NbAg2 in Immm, No. 71 / vdW-DF2 (remark: without LO-TO splitting) / highest zone-center phonon: 148 cm-1
C10H10Cl2HgN6O2 in P-1, at 1 GPa / r²SCAN+D3(BJ) / volume: 10.3 Å³/atom [measured: C10H10Cl2HgN6O2 (P-1) at ambient pressure: volume 11.54 Å³/atom (298 K, diffraction)]
Cd2Hg2SeTe3 in R-3m / PET-MAD-S 1.6 (machine-learned potential) (remark: without LO-TO splitting) / highest zone-center phonon: 122 cm-1
NiAg8In5 in Amm2, -1% biaxial strain in the (001) plane / r2SCAN / lattice constant a: 4.557 Å / lattice constant b: 3.079 Å / lattice constant c: 36.76 Å / density: 9.631 g/cm³ / mean distance to the nearest neighbour: 2.844 Å / shortest distance from Ni to its first shell of neighbours: 2.864 Å
ZrMoSi in P-62m, No. 189 / AM05 (remark: doubtful: it includes the strain energy of another functional's geometry) / formation energy: -0.70 eV/atom
Mn4GaSn3 in R3, No. 146 / PBEsol / magnetic moment: 1.15 μB/atom
Ga3BN2P2 in P3m1 / SevenNet-l3i5 (machine-learned potential) / bulk modulus: 92 GPa
Sr2Ca4SeTe5 in C2/m, No. 12, +1% uniaxial strain along [010] / PBEsol / volume: 32.0 Å³/atom